formula	space group	theory	result	measured
orthorhombic Ag₆InO₁₁N	Fmm2, #42	HSE06	magnitude of the largest Ag magnetic moment within atomic spheres 0.42 μ_B; magnitude of the largest O magnetic moment within atomic spheres 0.11 μ_B	-
tetragonal CuSr₂O₂Cl₂	I4/mmm, #139	HSE06	magnitude of the largest Cu magnetic moment within atomic spheres 0.67 μ_B	ordered moment 0.34 μB (for Cu, neutron diffraction)
trigonal cesium bismuth manganese chloride (CsBiMnCl₆)	P312, #149	HSE06	magnitude of the largest Mn magnetic moment within atomic spheres 4.51 μ_B	-
LiNiO2	P21/c	HSE06	magnitude of the largest Ni magnetic moment within atomic spheres 0.90 μ_B; magnitude of the largest O magnetic moment within atomic spheres 0.12 μ_B	-
triclinic nickel molybdenum sulfide (NiMo₃S₄)	P1̄, #2	HSE06	magnitude of the largest Ni magnetic moment within atomic spheres 1.07 μ_B	-
Cs2MnICl6	I4/mmm	HSE06	magnitude of the largest Mn magnetic moment within atomic spheres 3.80 μ_B	-
CaPbMnCl6	P-31c	HSE06	magnitude of the largest Mn magnetic moment within atomic spheres 4.50 μ_B	-
tetragonal barium iron oxide (Ba₂Fe₂O₅)	P4/mmm, #123	HSE06	magnitude of the largest Fe magnetic moment within atomic spheres 3.79 μ_B	BaFeO2.5 (monoclinic vacancy-ordered perovskite, P21/c): ordered moment 4.2 μB (for Fe, 300 K, neutron powder diffraction)
orthorhombic lithium manganese chloride (Li₂MnCl₄)	Imma, #74	HSE06	magnitude of the largest Mn magnetic moment within atomic spheres 4.49 μ_B	-
monoclinic Ba₂CoO₆H₆	P2₁/c, #14	HSE06	magnitude of the largest Co magnetic moment within atomic spheres 2.62 μ_B	-
monoclinic RbNa₂C₂O₆	C2/m, #12	HSE06	magnitude of the largest O magnetic moment within atomic spheres 0.11 μ_B	-
rhombohedral MnLaO₃	-	HSE06	magnitude of the largest Mn magnetic moment within atomic spheres 3.52 μ_B	MnLaO3 (orthorhombic perovskite, Pnma): ordered moment 3.87 μB (powder, for Mn, earlier experiment)